Calculated properties

CrWCl<sub>2</sub>F<sub>4</sub> (C2/m) | HSE06 | largest spin moment on one atom 3.254 μB
ordered K<sub>1.5</sub>Na<sub>0.5</sub>WO<sub>4</sub> (P-3m1) | evGW0@r²SCAN | computed band gap 7.44 eV
AgBSe<sub>2</sub> (C2/m) | PET-OMat-S (machine-learned potential) | formation energy -0.08 eV/atom
Mg<sub>4</sub>GeSe<sub>5</sub> (I4/m) | PET-OMAD-S (machine-learned potential) | volume 20.5 Å³/atom
B33 HfPt | PET-OMAD-S (machine-learned potential) | volume 18.3 Å³/atom; vs observed: HfPt (Pm-3m): volume 16.85 Å³/atom (diffraction)
Au<sub>2</sub>HgSiSe<sub>2</sub>Te<sub>2</sub> (Fmm2) | r²SCAN+rVV10 | computed band gap 0.00 eV
Cs2SiS3 (C2/m), -2.25% uniaxial strain along [010] | SCAN0 | computed band gap 4.96 eV
hexagonal Pt<sub>2</sub>Si | PBEsol | volume 14.4 Å³/atom; vs observed: Pt2Si (I4/mmm): volume 15.49 Å³/atom (diffraction)
BaPbWO6 (P312) | PBEsol | volume 16.3 Å³/atom
CuAu-ordered CuAlSe<sub>2</sub> | r²SCAN+rVV10 | computed smallest direct gap 1.530 eV; vs observed: CuAlSe2 (chalcopyrite, I-42d): band gap 2.7 eV (direct)
Mo<sub>2</sub>RuAl (Immm) | HSE06 | lowest optical phonon at the zone centre (negative if imaginary) 146.8 cm⁻¹
CdHe2HfF6 (Fm-3m), on the lattice of CdHe2TiF6 | PBEsol (remark: without LO-TO splitting) | highest zone-center phonon frequency 741 cm-1